Simulation summary

We ran HSE06 hybrid DFT on intermetallic CaScTiPt2(100) [I-4m2, #119] (10.9 Å film) and found that its calculated band gap is 0.0 eV. When the calcium zinc nitride Ca2ZnN2 [I4/mmm, #139] is calculated with PBEsol+D3(BJ), the calculated band gap is 0.7 eV. Experimentally, Ca2ZnN2 (I4/mmm) has a band gap of 1.6 eV (crystalline Ca2ZnN2, powder). When a (110) film of intermetallic Sc2NiGa (about 9 Å thick (on the ordered crystal's own axes)) is calculated with HSE06 hybrid DFT, the calculated band gap is 0.0 eV. We ran r2SCAN meta-GGA on the (110) surface plane of gallium aluminum oxide Ga2Al3O8 [C2/m, #12] (14.5 Å film) and found that its calculated band gap is 0.0 eV. When a sheet of strontium magnesium bismuth iodide SrMgBiI [R-3m, #166] (1 layer) is calculated with DFT-LDA, the calculated band gap is 1.3 eV. We ran rVV10 on Sn3S5Se [P31m, #157] and found that its calculated band gap is 0.8 eV. We ran DFT-LDA on the (100) surface of BaZnAlSi2 [I-4m2] (6.7 Å film) and found that its calculated band gap is 0.0 eV. When intermetallic AuIn2 [I4/mcm, #140] is calculated with HSE03, the calculated band gap is 0.0 eV. In experiments on AuIn2 (Fm-3m), the band gap is 0 eV (a metal, no gap). When intermetallic Ni2CuAgSn2 [Amm2, #38] is calculated with SG4, the calculated band gap is 0.0 eV. When the (001) surface plane of palladium silver fluoride PdAgF4 [P2_1/c, #14] (5.6 Å film) is calculated with HSE06 hybrid DFT (remark: doubtful: a missing or small moment may come from starting with too little spin, or none), the calculated band gap is 0.0 eV. We ran r2SCAN meta-GGA on a (010) film of CuGeSiP3 (about 8 Å thick (on the ordered crystal's own axes)) (remark: doubtful: so small a gap may close between the k-points) and found that its calculated band gap is 0.1 eV. We ran HSE06 hybrid DFT on intermetallic V3W2Al [P4/mmm, #123] and found that its calculated band gap is 0.0 eV. When 3R-AgInO2 is calculated with PBE0, the calculated band gap is 2.3 eV. As measured, it has an optical gap of 1.9 eV (optical onset). When the (10-11) surface plane of hafnium sulfide Hf2S [P6_3/mmc, #194] (11.2 Å film) is calculated with r2SCAN meta-GGA, the calculated band gap is 0.0 eV. When the (11-20) surface plane of barium calcium bromide BaCa2Br6 [P-31m, #162] (14.7 Å film) is calculated with HSE06 hybrid DFT, the calculated band gap is 5.5 eV. We ran HISS on Mn2PtAg [F222] and found that its calculated band gap is 0.0 eV. When a sheet of hafnium tungsten oxide HfW2O8 [P-3m1, #164] (2 layers) is calculated with rev-vdW-DF2, the calculated band gap is 3.8 eV. When intermetallic U2W [I4/mmm, #139] is calculated with r2SCAN+SOC, the calculated band gap is 0.0 eV. We ran HSE06 hybrid DFT on Ba2SbSnP(100) [P2_1/m, #11] (22.1 Å film) and found that its calculated band gap is 0.5 eV. When intermetallic Co2NiAl [I-4m2, #119] is calculated with DFT-LDA, the calculated band gap is 0.0 eV. We ran HSE06 hybrid DFT on intermetallic BaSr2Pd(001) [Cmcm, #63] (15.5 Å film) and found that its calculated band gap is 0.0 eV. When intermetallic Sc3CoAl3Sn2(10-10) [P-62m, #189] (18.0 Å film) is calculated with HSE06 hybrid DFT, the calculated band gap is 0.0 eV. When intermetallic IrAg2Zn8(001) [Immm, #71] (11.3 Å film) is calculated with HISS, the calculated band gap is 0.0 eV. We ran HSE06 hybrid DFT on a (110) film of intermetallic Y4PtIn3 (about 10 Å thick (on the ordered crystal's own axes), with Sc for the outermost Y) and found that its calculated band gap is 0.0 eV. When the (11-20) surface of KMnVF6 [P312] (8.2 Å film) is calculated with HSE06 hybrid DFT, the calculated band gap is 3.3 eV. When InAl3P2As2 [Amm2, #38] is calculated with DSH, the calculated band gap is 1.7 eV. When the yttrium scandium gallium nitride YSc3GaN5 [Imm2, #44] is calculated with HSE06 hybrid DFT, the calculated band gap is 1.5 eV. When the (001) surface of NiPt [I41/amd] (7.6 Å film) is calculated with HSE06 hybrid DFT, the calculated band gap is 0.0 eV. Experimentally, bulk Pt0.5Ni0.5 (alloy, disordered fcc, Fm-3m) has a band gap of 0 eV (a metal, no gap). When beta-ZrSi [Cmcm, #63] is calculated with AM05, the calculated band gap is 0.0 eV. Experimentally, ZrSi (phase not stated) has a band gap of 0 eV (metallic, no gap). We ran HISS on the (101) surface of Mg5Au4Ge [P4/mmm] (9.5 Å film) and found that its calculated band gap is 0.0 eV. We ran r2SCAN meta-GGA on the (10-10) surface of Y3Cu2In3 [P-62m] (19.4 Å film) and found that its calculated band gap is 0.0 eV. We ran PBEsol+SOC on intermetallic Mn3Ir(111) [Pm-3m, #221] (8.2 Å film) (remark: doubtful) and found that its calculated band gap is 0.0 eV. Experimentally, bulk Mn3Ir (L12 (AuCu3 type), Pm-3m) has a band gap of 0 eV (metallic, no gap).